Crystal	Space group	System	Method	Remark	Volume [Å³ per atom]	lab value
Al1 B1 Cu2 S4	C2	-	PBEsol	-	15.9	-
Mn3Sn	Fm-3m	-4.5% uniaxial strain along [001]	r2SCAN+rVV10	not the ground state; doubtful	16.0	unstrained Mn3Sn (P63/mmc): volume 15.77 Å³/atom (diffraction)
Ga5Al2As5Sb2	R3m	+3% uniaxial strain along [0001]	PBEsol	-	24.9	-
Bi	Pnma	at a pressure of 6 GPa	LDA	-	28.3	Bi (R-3m) at ambient pressure: volume 35.07 Å³/atom (78 K, diffraction)
RbSc5Te4Se4	Cm	+2.4% biaxial strain in the (001) plane	PBEsol	-	28.6	-
As3 Cd1 Cs1 O6	R3	-	MACE-MPA-0 (machine-learned potential)	-	21.7	-
Ga5 Ir1 U1	P4/mmm	-	MS0	-	17.3	volume 17.96 Å³/atom (diffraction)
Ca1 Cs1 I3	Cmcm	-	HSE06	-	45.6	-
Cs1 Te5 Ti1 U1	Pmma	ε$_{biax}$ = +0.8% in the (001) plane	r²SCAN	-	35.5	-
Mo1 Nb1 S6 W1	P3m1	-	GFN1-xTB (tight binding)	doubtful: it relaxed to a cell whose proportions differ from the given one's by over 8%	16.8	-
As1 Rh1 Zr1	P4/nmm	-	OFR2	-	19.7	-
Co1 Ni2 Pt1 Si4	I4mm	ε$_{biax}$ = -2.4% in the (001) plane	MACE-MPA-0 (machine-learned potential)	-	12.2	-
La2 O7 Si2	Fd-3m	-	r²SCAN	-	11.3	La2 O7 Si2 (P-1): volume 13.17 Å³/atom (diffraction)
In1 Sr2 Te4 Y1	P2/m	-	r²SCAN	-	35.5	-
B2 C1 S1	I-42d	-	r²SCAN	-	8.8	-
Au6 Lu1 Y1	Pmm2	-0.75% [001] uniaxial strain	PBEsol	-	18.8	-
TiInF6	R-3m	-	r²SCAN	-	12.3	-
Br6 Ge1 K2	I4/m	-	HSE06	-	32.5	-
Ce1 Ga1 O3	R-3c	-	PBEsol	-	11.5	-
Al1 Mn1 Nb1	P6$_3$/mmc	AFM stacking of FM (0001) layers	PBEsol	-	14.3	-
Ge4 Hf1 Ti4 Zr3	Amm2	ε$_{biax}$ = -1.2% in the (010) plane	PET-OMat-S (machine-learned potential)	-	17.7	-
Co3 Fe3 Ni2	Fmmm	-	SevenNet-l3i5 (machine-learned potential)	-	11.2	-
Cu1 In2 Pd1	P-6m2	-	BEEF-vdW	-	19.3	-
BiAsTe3	P21/m	-	PBEsol	-	31.9	-
CTe14	R-3m	-	HSE06+D3	-	41.4	-
Er1 Ga4 Hf2	I4/mmm	-	PBEsol	-	19.0	-
S2 Se4 Ta2 Zr1	P3m1	-	LDA	-	21.3	-
Br4 In1 Na2 Tl1	P-1	-	PBEsol	-	31.0	-
C1 N2 Ti2 W1	I4mm	at a pressure of 8 GPa	PBEsol	-	9.5	-
Au1 Rb1 S2	Cmcm	-	r²SCAN	-	34.6	-
Cd6 S1 Se1 Te8 Zn4	P1	ε$_{biax}$ = +1% in the (001) plane	Stillinger-Weber (force field)	-	30.3	-
Fe1 Mn2 Ni8 Pt1	Cm	ε$_{biax}$ = -0.8% in the (100) plane	PBEsol	-	11.1	-